First-principles data

1. ordered Mg₀.₅Zn₀.₅Te (P-4m2): PET-OMat-S+D3(BJ) (machine-learned potential) volume per atom 30.6 Å³ per atom
2. CSi₂ (I-4m2): PET-OMAD-S (machine-learned potential) volume per atom 12.9 Å³ per atom
3. Cs₂K₂Mg₄SbAs₃ (I4mm), (001)-plane biaxial strain: +0.75%: PET-OMAD-S (machine-learned potential) volume per atom 30.2 Å³ per atom
4. C54-titanium disilicide, uniaxial strain ε = -1.2% along [100]: MACE-MPA-0 (machine-learned potential) volume per atom 13.9 Å³ per atom [measured: unstrained TiSi2 (Fddd): volume = 14.14 Å³/atom (diffraction)]
5. AuAlS₂ (I-42d): PET-OMAD-S (machine-learned potential) volume per atom 20.5 Å³ per atom
6. WSTe (R3m), -1% biaxial strain in the (0001) plane: r2SCAN+D3(BJ) volume per atom 21.2 Å³ per atom
7. Hf3ZnAl2 (P4/mmm): AM05 volume per atom 17.9 Å³ per atom
8. HgN₂ (C2/m): r²SCAN volume per atom 25.0 Å³ per atom
9. ZnAlBO₄ (I-4): r²SCAN volume per atom 10.1 Å³ per atom
10. Nb11Os (Immm), at 12 GPa: HSE06 volume per atom 16.4 Å³ per atom
11. Fr₂NaInF₆ (Fm-3m): GGA-PBEsol volume per atom 18.1 Å³ per atom
12. PdCu₄Bi (F-43m): HSE06 volume per atom 14.8 Å³ per atom
13. ScTa2Al4 (I4/mmm): rev-vdW-DF2 volume per atom 17.8 Å³ per atom
14. Cs2AuF (R-3m): SevenNet-l3i5 (machine-learned potential) volume per atom 39.0 Å³ per atom
15. NaN₃ (sodium azide) (C2/m): r²SCAN volume per atom 13.8 Å³ per atom
16. ZrPdAg (I4mm): HSE06 volume per atom 18.0 Å³ per atom
17. Pb2Mg2S3Se (R-3m): GGA-PBEsol volume per atom 22.1 Å³ per atom
18. VIrSb (F-43m), at a pressure of 2.5 GPa: CHGNet 0.3.0 (machine-learned potential) volume per atom 18.8 Å³ per atom
19. CsRbTl₂Hg₂S₄ (P2), (001)-plane biaxial strain: -0.5%: PET-OMat-S (machine-learned potential) volume per atom 38.6 Å³ per atom
20. Ga3AlP2As2 (Pmm2), at 0.5 GPa: LDA volume per atom 20.8 Å³ per atom
21. Tl₂Ga₂Se₃Te (R3m), (0001)-plane biaxial strain: +2.4%: optB88-vdW volume per atom 30.9 Å³ per atom
22. Hf₄AlAsN₂ (P-6m2): AM05 volume per atom 15.1 Å³ per atom
23. RuIr₃ (Fmmm): mBEEF volume per atom 13.5 Å³ per atom
24. YGe₂ (P6/mmm): r2SCAN-L volume per atom 21.7 Å³ per atom
25. ordered LaAl₀.₅Ga₀.₅ (Pm): GGA-PBEsol volume per atom 27.2 Å³ per atom
26. TiMnIrSn (F-43m): HSE12 volume per atom 14.7 Å³ per atom
27. In₂Ga₂S₂TeSe (Pm): r²SCAN (remark: doubtful: it relaxed to a cell whose proportions differ from the given one's by over 8%) volume per atom 26.7 Å³ per atom
28. PbCd₅Se₆ (R3): SevenNet-0 (machine-learned potential) volume per atom 31.4 Å³ per atom
29. PdGa₂ (Fm-3m): r2SCAN-L volume per atom 17.7 Å³ per atom
30. B4 magnesium selenide, (10-10)-plane biaxial strain: -3%: PBEsol+D3(BJ)+SOC volume per atom 24.7 Å³ per atom
31. CaScTeSe (R3m): PET-OMat-S (machine-learned potential) volume per atom 25.8 Å³ per atom
32. cinnabar-type mercuric telluride, (11-20)-plane biaxial strain: -2%: HSE06 volume per atom 32.1 Å³ per atom [measured: unstrained HgTe (F-43m): volume = 34.01 Å³/atom (diffraction)]